Q: What does DFT-LDA give for the (101̄0) face of hexagonal ordered Sn₀.₅Ge₀.₅ (space group #186) (7.5 Å film, hydrogen-capped)?
A: The theoretical smallest direct gap is 0.702 eV.

Task: estimate the GGA-PBEsol result for rocksalt CdO.
Answer: volume 13 Å³ per atom
Measurements on CdO (Fm-3m) find a volume of 12.95 Å³/atom (diffraction).